DFT results

r2SCAN meta-GGA predicts that ZrSi2 (zirconium disilicide) in Cmcm (at 20 GPa) has a lattice parameter a of 3.569 Å, a b-axis length of 13.98 Å, a c-axis length of 3.561 Å, a mass per unit volume of 5.509 g/cm³, an avg. NN distance rNN of 2.494 Å and a min. Zr–1NN distance of 2.612 Å. Experiment gives ZrSi2 (C49, Cmcm) at ambient pressure a density of 4.9 g/cm³ (x-ray). Experiment gives ZrSi2 (Cmcm) a = 3.698, b = 14.761, c = 3.665 Å (X-ray powder diffraction, on the paper's own axes).